La2GeBr2 (P-3m1)
functional: HSE06 hybrid DFT
calculated band gap: 0.68 eV

monoclinic Eu2SiO4
functional: r2SCAN meta-GGA
calculated band gap: 0.56 eV
experiment: band gap = 2.5 eV (295 K, optical absorption edge)

LiMnBr4 (P21/c)
functional: HSE06 hybrid DFT
calculated band gap: 1.08 eV

LiCaYN2 (P3m1)
functional: GW (G0W0 from r2SCAN)
calculated band gap: 3.77 eV